Computed values

PBEsol gives tetragonal Mo4VCo5 in No. 123 a density of states within about 0.2 eV of the Fermi level of 0.840 states/eV per atom.
r2SCAN predicts that monoclinic SrZn5Te6 in No. 12 has a mean electron mass of 0.44 electron masses.
r2SCAN gives orthorhombic In3Ga3NSb5 in No. 25 a volume of 24.4 Å³ per atom.
r2SCAN gives Mn5Ni in Amm2 an energy of formation of 0.44 eV per atom.
MACE-MPA-0 (machine-learned potential) gives LiZrPdTl in P-43m (remark: without LO-TO splitting) a top optical phonon of 411 cm⁻¹.
r2SCAN predicts that ReWCr10 in P-1 has a lattice constant a of 4.785 Å, a lattice constant b of 5.787 Å, a lattice constant c of 6.307 Å, a density of 10.20 g/cm³, a mean distance to the nearest neighbour of 2.466 Å and a shortest distance from Re to its first shell of neighbours of 2.531 Å.
MS-B86bl gives tetragonal Al4N2AsSb in No. 115 (lattice parameters set to Ga4N2AsSb values) a density of states within about 0.2 eV of the Fermi level of 0.238 states/eV per atom.
SevenNet-l3i5 (machine-learned potential) gives tetragonal Ba2Cu2PSbF2 in No. 99 (remark: without LO-TO splitting) a top optical phonon of 262 cm⁻¹.
PBEsol gives KHgN3O6 in R3 an energy of formation of -0.60 eV per atom.
HSE06 gives monoclinic Cu4ZnCdGe2S2Se6 in No. 8 (at 4.5 GPa) a theoretical smallest direct gap of 1.271 eV.
PBEsol gives AuBe5-type UNi5 ((001) in-plane biaxial strain of +2%) an energy relative to the unstrained cell of 8.410 meV/atom and a mean in-plane stress, positive in tension of 5.336 GPa.
r2SCAN gives monoclinic Ca3MgMo4O16 in No. 5 (strained +4.5% in shear between [001] and [010]) (remark: doubtful) a hole mass (harmonic mean over directions) of 4.918 m_e.
r2SCAN predicts that monoclinic CdGeP2 in No. 8 (remark: doubtful: it includes the strain energy of another functional's geometry) has an energy of formation of 0.01 eV per atom. Experiment gives CdGeP2 (I-42d) a formation enthalpy of -97.2 kJ/mol.
PBEsol predicts that Pu2Pd2In in P4/mbm (remark: not the ground state) has a net moment of 2.17 μB per atom.
PBEsol gives monoclinic Pd2CoSn4 in No. 12 ((001) in-plane biaxial strain of +3%) a volume of 19.8 Å³ per atom.
SevenNet-0 (machine-learned potential) gives tetragonal VCu8 in No. 139 (remark: not the ground state) a volume of 12.0 Å³ per atom.
BLYP gives hexagonal NbIr2 in No. 191 a lowest optical phonon at the zone centre (negative if imaginary) of 102.8 cm⁻¹.
HSE06 predicts that tetragonal Ta2PtSiGe in No. 87 has a density of states within about 0.4 eV of the Fermi level of 0.397 states/eV per atom.
SevenNet-l3i5 (machine-learned potential) gives monoclinic FeCoMnNi in No. 10 (remark: not the ground state) a lowest optical phonon at the zone centre (negative if imaginary) of 92.94 cm⁻¹.
HSE06 gives orthorhombic PbO2 in No. 62 (remark: doubtful) a theoretical band gap of 0.46 eV. In the lab, PbO2 (β, P42/mnm) shows an optical gap of 1.7 eV.
r2SCAN+D3(BJ) predicts that monoclinic C2H3N in No. 14 (at 1.5 GPa) (remark: doubtful) has a hole mass (harmonic mean over directions) of 3.675 m_e.
vdW-DF-cx predicts that hexagonal MoReS4 in No. 187 (lattice parameters set to MoReSe4 values) has a density of states within about 0.2 eV of the Fermi level of 0.447 states/eV per atom.
PBEsol predicts that monoclinic RhCo2Ni8 in No. 12 ((010) in-plane biaxial strain of -0.8%) has a density of states within about 0.4 eV of the Fermi level of 1.339 states/eV per atom, a spin polarisation near the Fermi level of -52.55 %, a largest spin moment on one atom of 1.721 μB, an energy relative to the unstrained cell of 1.385 meV/atom and a mean in-plane stress, positive in tension of -2.454 GPa.
GFN1-xTB (tight binding) predicts that body-centered cubic Nb has a volume of 19.1 Å³ per atom. Measurements on it find a volume of 18.07 Å³/atom (diffraction).